Calculated properties

Measurements on Au (P63/mmc) find a volume of 17.77 Å³/atom (diffraction). PET-MAD-S 1.6 (machine-learned potential) gives 2H-Au a V/N of 17.9 Å3/atom. GGA-PBE predicts that N6 Sc5 Zr1 [C2/m] has an E_form of -1.93 eV atom⁻¹.